Computed values

According to MACE-MPA-0 (machine-learned potential), Ba3C in P63/mcm has a stiffness matrix element C11 of 19.46 GPa, a stiffness matrix element C12 of 6.79 GPa, a stiffness matrix element C13 of 0.56 GPa, a stiffness matrix element C33 of 44.75 GPa and a stiffness matrix element C44 of -0.58 GPa.
Experiment gives CaO4W (I41/a) a C11 of 143 GPa (single crystal, 293 K), a C12 of 61 GPa (scheelite, single crystal, 298 K), a C13 of 50.4 GPa (single crystal, 293 K), a C33 of 125 GPa (scheelite, single crystal, 298 K) and a C44 of 35.6 GPa (4.2 K, ultrasound velocities). At the PET-OMat-S+D3(BJ) (machine-learned potential) level, CaO4W in I4_1/a, #88 shows a stiffness matrix element C11 of 145.3 GPa, a stiffness matrix element C12 of 69.17 GPa, a stiffness matrix element C13 of 45.92 GPa, a stiffness matrix element C33 of 128.4 GPa and a stiffness matrix element C44 of 25.87 GPa.
At the SevenNet-l3i5+D3(BJ) (machine-learned potential) level, O8ScTaTi2 in I-4, #82 shows a stiffness matrix element C11 of 372.1 GPa, a stiffness matrix element C12 of 166.9 GPa, a stiffness matrix element C13 of 113.8 GPa, a stiffness matrix element C33 of 254.6 GPa and a stiffness matrix element C44 of -1.83 GPa.
According to DFT-PBEsol, FePd in P6_3/mmc, #194 has a stiffness matrix element C11 of 305.6 GPa, a stiffness matrix element C12 of 150.9 GPa, a stiffness matrix element C13 of 110.9 GPa, a stiffness matrix element C33 of 351.4 GPa, a stiffness matrix element C44 of 67.17 GPa and a Voigt-Reuss-Hill Poisson ratio ν_VRH of 0.315.
According to MACE-MPA-0 (machine-learned potential), Al4As3BiO12 in R3m, #160 has a stiffness matrix element C11 of 241.7 GPa, a stiffness matrix element C12 of 103.6 GPa, a stiffness matrix element C13 of 16.74 GPa, a stiffness matrix element C33 of 147.5 GPa, a stiffness matrix element C44 of 5.64 GPa and a Γ-point frequency of the computational cell's topmost phonon branch of 729.2 1/cm.
According to PET-MAD-S 1.6 (machine-learned potential), Ag3In2 in R-3m, #166 has a stiffness matrix element C11 of 81.15 GPa, a stiffness matrix element C12 of 64.02 GPa, a stiffness matrix element C13 of 43.50 GPa, a stiffness matrix element C33 of 108.2 GPa, a stiffness matrix element C44 of 5.16 GPa and a Γ-point frequency of the computational cell's topmost phonon branch of 140.9 1/cm.
According to PBE+D3(BJ), Mg3O4Pb in I4mm, #107 (remark: doubtful: the cell is unstable against strain in DFT) has a stiffness matrix element C11 of 240.5 GPa, a stiffness matrix element C12 of 11.98 GPa, a stiffness matrix element C13 of 3.30 GPa, a stiffness matrix element C33 of 21.07 GPa and a stiffness matrix element C44 of 0.51 GPa.
At the PET-OMat-S (machine-learned potential) level, ordered GaTe0.5Se0.5 in R-3m, #166 shows a stiffness matrix element C11 of 66.64 GPa, a stiffness matrix element C12 of 36.27 GPa, a stiffness matrix element C13 of 29.80 GPa, a stiffness matrix element C33 of 68.62 GPa and a stiffness matrix element C44 of 7.93 GPa.
At the PET-OMat-S (machine-learned potential) level, CsTi2CP in P4mm shows a stiffness matrix element C11 of 106.0 GPa, a stiffness matrix element C12 of 63.51 GPa, a stiffness matrix element C13 of 13.54 GPa, a stiffness matrix element C33 of 64.12 GPa and a stiffness matrix element C44 of -0.89 GPa.
According to SevenNet-0+D3(BJ) (machine-learned potential), HfPt2S6 in P-31m, #162 (remark: doubtful: it relaxed to a cell whose proportions differ from the given one's by over 8%) has a stiffness matrix element C11 of 92.73 GPa, a stiffness matrix element C12 of 56.83 GPa, a stiffness matrix element C13 of 30.90 GPa, a stiffness matrix element C33 of 53.54 GPa and a stiffness matrix element C44 of -9.01 GPa.
At the DFT-PBEsol level, K3NaO8Te2 in P-3m1, #164 shows a stiffness matrix element C11 of 45.31 GPa, a stiffness matrix element C12 of 21.10 GPa, a stiffness matrix element C13 of 11.24 GPa, a stiffness matrix element C33 of 77.65 GPa, a stiffness matrix element C44 of -0.97 GPa and a Γ-point frequency of the computational cell's topmost phonon branch of 822.1 1/cm.
At the PET-OMAD-S (machine-learned potential) level, beta-N4Sn3 shows a stiffness matrix element C11 of 152.2 GPa, a stiffness matrix element C12 of 108.5 GPa, a stiffness matrix element C13 of 68.74 GPa, a stiffness matrix element C33 of 238.1 GPa and a stiffness matrix element C44 of -14.99 GPa.
At the EAM (force field) level, Au in Im-3m, #229 shows a stiffness matrix element C11 of 148.8 GPa, a stiffness matrix element C12 of 156.7 GPa and a stiffness matrix element C44 of 53.33 GPa.
At the DFT-PBEsol level, Au3Cr in Pm-3m, #221 shows a stiffness matrix element C11 of 194.3 GPa, a stiffness matrix element C12 of 156.2 GPa, a stiffness matrix element C44 of 43.82 GPa, a Voigt-Reuss-Hill Poisson ratio ν_VRH of 0.413, a speed of sound (longitudinal, polycrystalline) of 3.611 km/s and a polycrystalline transverse sound velocity of 1.393 km/s.
According to DFT-PBE, C2HfSi in P3m1, #156 (remark: doubtful: the cell is unstable against strain in DFT) has a stiffness matrix element C11 of 290.6 GPa, a stiffness matrix element C12 of 92.89 GPa, a stiffness matrix element C13 of 95.50 GPa, a stiffness matrix element C33 of 373.9 GPa and a stiffness matrix element C44 of -21.19 GPa.
According to SevenNet-0 (machine-learned potential), HfN2OTi2 in I4mm, #107 has a stiffness matrix element C11 of 404.1 GPa, a stiffness matrix element C12 of 323.5 GPa, a stiffness matrix element C13 of 152.0 GPa, a stiffness matrix element C33 of 427.8 GPa and a stiffness matrix element C44 of -8.21 GPa.